DFT results

Formula	Symmetry	Method	Remark	Calculated VBM–CBM gap [eV]	experiment
Ho5Ir2O12	C2/m, No. 12	DFT-HSE06	4f levels left out	0.2	-
RbPuO3	Pm-3m, No. 221	r²SCAN+U	-	1.6	-
Ba3Ca2(PO4)3F	P63/m	DFT-r2SCAN	-	5.9	-
NiP2O7	P2_1, No. 4	DFT-HSE06	-	2.0	-
lithium tantalate (LiTaO3)	R3m, No. 160	DFT-HSE06	-	4.6	LiTaO3 (R3c): optical gap 4.64 eV (single crystal, optical absorption)
K3HgNp2O9	P-3m1, No. 164	DFT-HSE06	-	2.1	-
K4US5	I4, No. 79	DFT-HSE06	-	2.2	-
CuIr2Te4	Fd-3m, No. 227	DFT-HSE06	-	0.0	-
CsAgOsCl6	C2	DFT-HSE06	-	1.6	-
K2RhTe3O12	R-3m, No. 166	DFT-HSE06	-	1.7	-
CaRu(BO3)2	R-3	DFT-HSE06	-	2.1	-
HgZnPdF6	P-31c, No. 163	DFT-r2SCAN	-	1.6	-